DFT results

With r²SCAN, we obtain for AuBa₂In₃ (No. 8) (remark: the magnetic order is undecided) a maximum local magnetic moment of 0.04 Bohr magnetons, a μ_0M of 0.02 T and a modulus of the electron spin polarization P(E_F) of 17 %.

With r²SCAN+rVV10, we obtain for Na₂PRb (No. 225) a B_0 of 26 GPa.

With r²SCAN, we obtain for a (210) slab of β-silver gallium oxide a specific surface energy of 1.02 J/m².

Calculations on BeGeN2 (Pna21) with r²SCAN+rVV10 yield a volume of 9.2 Å^3/atom.

With HSE, we obtain for SrLa3MgAlO8 (Amm2) a Young's modulus E from the HSE06 hybrid functional of 227 GPa, a modulus of rigidity (G) of 90.3 GPa and a B of 153 GPa.

Calculations on GaLi₂Rh (No. 216) with r²SCAN yield an E_form of -0.49 eV/atom.

Calculations on PuNi3-type Fe₃Th (No. 166) with r²SCAN yield a net spin moment of 1.63 μ_B/atom. When it is measured, the saturation moment per atom is 1.03 μB (PuNi3 type, 0 K).

Calculations on Mg₃N₄W (No. 31) with r²SCAN yield a modulus of rigidity (G) of 62 GPa and a Young's modulus E of 160 GPa.

With r²SCAN, we obtain for a (001) slab of tricadmium silicate (No. 129) a specific surface energy of 1.18 J/m².

Calculations on the (112) surface of TaNiPt2 (I4/mmm) (no spin) with r²SCAN yield a vacuum work function of 5.07 eV.

With r²SCAN, we obtain for CaBe2Ge2-type As₂BaPt₂ a density ρ of 10.68 g/cm^3, a signed distance to the hull of all other phases (positive above) of 72 meV/atom, an energy of cohesion of 4.67 eV/atom and a DOS at the Fermi level of 0.61 per eV per atom.

Calculations on a (105) slab of Ru₅Si₄Zn (No. 123) with r²SCAN yield a vacuum work function of 4.86 eV.

Calculations on zinc-blende beryllium selenide with r²SCAN+rVV10 yield a B_0 of 81 GPa. As measured, it has a bulk modulus of 92 GPa (zincblende).

Calculations on SbSe₂ (No. 12) with diffusion Monte Carlo on cohesion (with LDA's fixed nodes) yield a DMC cohesive energy of 2.76 eV/atom.

With PBEsol+DMFT at 600 K, we obtain for K₂O₈V₃ (No. 100) a percentage of magnetic-ion-derived states at the poorer edge of the DMFT gap E_g, reported as 0 if E_g is zero or set by a wide band of 16 %.

Calculations on calcite-type aluminum orthoborate with a learned potential, at 300 K with vibrations, on a structure that the potential relaxed and DFT didn't yield a MLIP atomic volume at 300 K with phonon contributions of 7.91 Å^3/atom. In the lab, it shows a volume of 7.91 Å³/atom (diffraction).